Simulation summary

LuInO3 in P63cm, #185, temperature: 300 by Boltzmann equation in PET-MAD, on a structure that the potential relaxed and DFT didn't => κC/(κP + κC) at room temperature (phonon BTE, ML potential) 5.00 %, relative contribution of four-phonon processes to the scattering of heat-carrying modes at room temperature, from the Boltzmann transport equation with a machine-learned potential 4.0 %, phonon mean-free-path at a normalised accumulated thermal conductivity of 0.5 at room temperature (Peierls–Boltzmann equation, ML interatomic potential) 62.2 nm, 300 K lattice thermal conductivity (LTC) along a from the Peierls–Boltzmann equation using a machine-learned potential 7.51 W m-1 K-1, lattice thermal conductivity along the b axis at room temperature from the Boltzmann transport equation with a machine-learning potential 7.51 W m-1 K-1, lattice thermal conductivity κL in the c direction at room temperature from the phonon BTE with a machine learning interatomic potential 10.22 W m-1 K-1
ZnGa2O4 in Fd-3m, #227, temperature: 300 by Boltzmann equation in PET-OMat, on a structure that the potential relaxed and DFT didn't => κC/(κP + κC) at room temperature (phonon BTE, ML potential) 4.00 %, relative contribution of four-phonon processes to the scattering of heat-carrying modes at room temperature, from the Boltzmann transport equation with a machine-learned potential 4.0 %, phonon mean-free-path at a normalised accumulated thermal conductivity of 0.5 at room temperature (Peierls–Boltzmann equation, ML interatomic potential) 106.7 nm, 300 K lattice thermal conductivity (LTC) along a from the Peierls–Boltzmann equation using a machine-learned potential 18.44 W m-1 K-1, lattice thermal conductivity along the b axis at room temperature from the Boltzmann transport equation with a machine-learning potential 18.44 W m-1 K-1, lattice thermal conductivity κL in the c direction at room temperature from the phonon BTE with a machine learning interatomic potential 18.44 W m-1 K-1 [measured: thermal conductivity = 22.1 W/(m K) (single crystal, 295 K, laser flash diffusivity), thermal conductivity = 19.46 W/(m K) (polycrystal, 295 K)]
LiGaMo2O8 in P-1, #2, temperature: 300 by Boltzmann equation in PET-MAD, on a structure that the potential relaxed and DFT didn't => κC/(κP + κC) at room temperature (phonon BTE, ML potential) 29.82 %, relative contribution of four-phonon processes to the scattering of heat-carrying modes at room temperature, from the Boltzmann transport equation with a machine-learned potential 13.2 %, phonon mean-free-path at a normalised accumulated thermal conductivity of 0.5 at room temperature (Peierls–Boltzmann equation, ML interatomic potential) 8.5 nm, 300 K lattice thermal conductivity (LTC) along a from the Peierls–Boltzmann equation using a machine-learned potential 1.82 W m-1 K-1, lattice thermal conductivity along the b axis at room temperature from the Boltzmann transport equation with a machine-learning potential 1.67 W m-1 K-1, lattice thermal conductivity κL in the c direction at room temperature from the phonon BTE with a machine learning interatomic potential 1.65 W m-1 K-1
BaAg2Te2 in Pnma, temperature: 300 by Boltzmann equation in PET-MAD, on a structure that the potential relaxed and DFT didn't => κC/(κP + κC) at room temperature (phonon BTE, ML potential) 30.95 %, relative contribution of four-phonon processes to the scattering of heat-carrying modes at room temperature, from the Boltzmann transport equation with a machine-learned potential 17.1 %, phonon mean-free-path at a normalised accumulated thermal conductivity of 0.5 at room temperature (Peierls–Boltzmann equation, ML interatomic potential) 8.1 nm, 300 K lattice thermal conductivity (LTC) along a from the Peierls–Boltzmann equation using a machine-learned potential 0.36 W m-1 K-1, lattice thermal conductivity along the b axis at room temperature from the Boltzmann transport equation with a machine-learning potential 0.53 W m-1 K-1, lattice thermal conductivity κL in the c direction at room temperature from the phonon BTE with a machine learning interatomic potential 0.38 W m-1 K-1
ZnSiN2 in Pna21, #33, temperature: 300 by Boltzmann equation in PET-MAD, on a structure that the potential relaxed and DFT didn't => κC/(κP + κC) at room temperature (phonon BTE, ML potential) 0.48 %, relative contribution of four-phonon processes to the scattering of heat-carrying modes at room temperature, from the Boltzmann transport equation with a machine-learned potential 4.1 %, phonon mean-free-path at a normalised accumulated thermal conductivity of 0.5 at room temperature (Peierls–Boltzmann equation, ML interatomic potential) 590.0 nm, 300 K lattice thermal conductivity (LTC) along a from the Peierls–Boltzmann equation using a machine-learned potential 50.49 W m-1 K-1, lattice thermal conductivity along the b axis at room temperature from the Boltzmann transport equation with a machine-learning potential 48.96 W m-1 K-1, lattice thermal conductivity κL in the c direction at room temperature from the phonon BTE with a machine learning interatomic potential 50.68 W m-1 K-1
BeSnAsP in Cc, temperature: 300 by Boltzmann equation in PET-MAD, on a structure that the potential relaxed and DFT didn't => κC/(κP + κC) at room temperature (phonon BTE, ML potential) 0.00 %, relative contribution of four-phonon processes to the scattering of heat-carrying modes at room temperature, from the Boltzmann transport equation with a machine-learned potential 6.0 %, phonon mean-free-path at a normalised accumulated thermal conductivity of 0.5 at room temperature (Peierls–Boltzmann equation, ML interatomic potential) 475.8 nm, 300 K lattice thermal conductivity (LTC) along a from the Peierls–Boltzmann equation using a machine-learned potential 27.17 W m-1 K-1, lattice thermal conductivity along the b axis at room temperature from the Boltzmann transport equation with a machine-learning potential 28.86 W m-1 K-1, lattice thermal conductivity κL in the c direction at room temperature from the phonon BTE with a machine learning interatomic potential 30.32 W m-1 K-1
zinc-blende InAs in F-43m, temperature: 300, grain: 20 by Boltzmann equation in PET-MAD, on a structure that the potential relaxed and DFT didn't => κC/(κP + κC) at room temperature (phonon BTE, ML potential) 1.16 %, relative contribution of four-phonon processes to the scattering of heat-carrying modes at room temperature, from the Boltzmann transport equation with a machine-learned potential 19.5 %, phonon mean-free-path at a normalised accumulated thermal conductivity of 0.5 at room temperature (Peierls–Boltzmann equation, ML interatomic potential) 448.3 nm, 300 K lattice thermal conductivity (LTC) along a from the Peierls–Boltzmann equation using a machine-learned potential 23.73 W m-1 K-1, lattice thermal conductivity along the b axis at room temperature from the Boltzmann transport equation with a machine-learning potential 23.73 W m-1 K-1, lattice thermal conductivity κL in the c direction at room temperature from the phonon BTE with a machine learning interatomic potential 23.73 W m-1 K-1 [measured: thermal conductivity = 26 W/(m K) (zincblende, 298 K), thermal conductivity = 0.27 W/(cm K) (cubic, 300 K)]
Ba2ZnGe2O7 in P-421m, #113, temperature: 300 by Boltzmann equation in PET-MAD, on a structure that the potential relaxed and DFT didn't => κC/(κP + κC) at room temperature (phonon BTE, ML potential) 13.61 %, relative contribution of four-phonon processes to the scattering of heat-carrying modes at room temperature, from the Boltzmann transport equation with a machine-learned potential 7.5 %, phonon mean-free-path at a normalised accumulated thermal conductivity of 0.5 at room temperature (Peierls–Boltzmann equation, ML interatomic potential) 41.2 nm, 300 K lattice thermal conductivity (LTC) along a from the Peierls–Boltzmann equation using a machine-learned potential 2.33 W m-1 K-1, lattice thermal conductivity along the b axis at room temperature from the Boltzmann transport equation with a machine-learning potential 2.33 W m-1 K-1, lattice thermal conductivity κL in the c direction at room temperature from the phonon BTE with a machine learning interatomic potential 2.04 W m-1 K-1